DFT results

compound, space group, method, E_form [eV atom⁻¹], expt.
B2 GaRu, -, PBE+D3, -0.33, "formation enthalpy -70.8 kJ/mol (give or take 0.024, by direct synthesis calorimetry)"
cubic GdN, Fm3̄m, revPBE+D3, -1.71, formation enthalpy -331 kJ/mol (rock salt)
stibnite Sb₂S₃, -, r2SCAN+D3, -0.32, formation enthalpy -0.312 eV/atom (298 K)
cubic In₃Gd, Pm3̄m, revPBE, -0.42, -
Fe3Al2Si3O12, Ia-3d, revPBE, -2.06, "formation enthalpy -2.7262 eV/atom (almandine, 298 K)"
orthorhombic Ca₂Ge, -, OFR2, -0.67, -
monoclinic YCl₃, C2/m, rev-vdW-DF2, -2.48, formation enthalpy -982 kJ/mol (298 K)
CdI2-type VCl2, P-3m1, rVV10, -1.38, formation enthalpy -462 kJ/mol